crystal	symmetry	theory	result	experiment
SrMg$_3$SiN$_4$	I4$_1$/a	vdW-DF3-opt2	volume 13 Å³ per atom	volume = 12.40 Å³/atom (293 K, diffraction)
Ca2Fe2O5	Pnma	B3LYP	formation energy from the elements -2.5 eV per atom	formation enthalpy = -511.3 kcal/mol (298 K)